## NbCoPt2 in I4/mmm
DFT (r2SCAN) results
calculated band gap: 0.00 eV

## Mn<sub>4</sub>Ni<sub>3</sub>Cu<sub>3</sub>Si<sub>2</sub> in C2/m, no. 12
DFT (r2SCAN) results
calculated band gap: 0.00 eV

## Cu7O8 in Fmmm
DFT (r2SCAN) results
calculated band gap: 0.00 eV

## NaBH<sub>4</sub> in F-43m, no. 216
hybrid DFT (HSE06) results
calculated band gap: 7.97 eV

## ordered Cs<sub>0.5</sub>K<sub>0.5</sub>TlCl<sub>2</sub> in I4/mmm, no. 139
hybrid DFT (HSE06) results
calculated band gap: 3.20 eV

## Cs<sub>3</sub>TiS<sub>4</sub> in Pmm2, no. 25
hybrid DFT (HSE06) results
calculated band gap: 2.06 eV

## Li<sub>3</sub>PO<sub>2</sub>F<sub>4</sub> in Ama2, no. 40
hybrid DFT (HSE06) results
calculated band gap: 8.23 eV

## TlF in Pbcm
hybrid DFT (HSE06) results
calculated band gap: 4.18 eV

## Hg<sub>3</sub>SeS<sub>2</sub> in C2, no. 5
r²SCAN+rVV10 results
calculated band gap: 1.32 eV

## MnMo<sub>2</sub>O<sub>4</sub> in P2, no. 3
DFT (r2SCAN) results
calculated band gap: 0.75 eV

## K2C2O5 in Pmc21
DFT (r2SCAN) results
calculated band gap: 5.59 eV

## PaO<sub>2</sub>Cl in Cmcm, no. 63
r²SCAN+rVV10 results
calculated band gap: 2.95 eV

## IrCdIn<sub>2</sub> in Cmcm, no. 63
DFT (r2SCAN) results
calculated band gap: 0.00 eV

## Cs<sub>2</sub>NaSb in P6<sub>3</sub>/mmc, no. 194
BEEF-vdW results
calculated band gap: 0.40 eV

## ZnVF4 in Cmmm
r²SCAN+U results
calculated band gap: 1.66 eV

## BaCuGe<sub>2</sub>O<sub>6</sub> in P-4, no. 81
DFT (r2SCAN) results
calculated band gap: 1.82 eV

## AgZnF5 in P-1
hybrid DFT (HSE06) results
calculated band gap: 2.17 eV

## Rb3AgI4 in P-421c
hybrid DFT (HSE06) results
calculated band gap: 4.15 eV

## BPH<sub>3</sub>F<sub>5</sub> in R3, no. 146
hybrid DFT (HSE06) results
calculated band gap: 8.77 eV

## TlCdVO<sub>4</sub> in R3, no. 146
DFT (r2SCAN) results
calculated band gap: 3.56 eV

## B2 FeCo in Pm-3m
DFT (r2SCAN) results
calculated band gap: 0.00 eV
observed: FeCo (phase not stated): band gap = 0 eV (metallic, no gap)

## CuHgTeBr in Pmma, no. 51
hybrid DFT (HSE06) results
calculated band gap: 1.86 eV

## demicheleite-(Cl) (BiSCl) in Pnma, no. 62
hybrid DFT (HSE06) results
calculated band gap: 2.59 eV
observed: band gap = 1.89 eV (experimental value quoted from Springer Materials)

## La2Ni2Sn in Immm
DFT (r2SCAN) results
calculated band gap: 0.00 eV

## Li<sub>2</sub>CdAl<sub>2</sub>Te<sub>5</sub> in C2, no. 5
DD-r²SCANH with spin-orbit coupling results
calculated band gap: 3.28 eV

## NaVO2F2 in I41md
hybrid DFT (HSE06) results
calculated band gap: 3.20 eV

## Mg7Sn2Te3 in R3m
hybrid DFT (HSE06) results
calculated band gap: 0.60 eV

## AlPO<sub>4</sub> in P6<sub>3</sub>mc, no. 186
hybrid DFT (HSE06) results
calculated band gap: 7.13 eV
observed: AlPO4 (phase not stated): optical gap = 8.1 eV

## RbMn<sub>2</sub>Cd<sub>2</sub>P<sub>3</sub> in R3m, no. 160
r²SCAN+rVV10 results
calculated band gap: 0.18 eV

## TlVF<sub>3</sub> in P6<sub>3</sub>/mmc, no. 194
r²SCAN+rVV10 results
calculated band gap: 1.24 eV

## La2CrMoO6 in P21/c
DFT (r2SCAN) results
calculated band gap: 1.17 eV

## Lu<sub>2</sub>TiO<sub>5</sub> in P2<sub>1</sub>/m, no. 11
hybrid DFT (HSE06) results
calculated band gap: 5.03 eV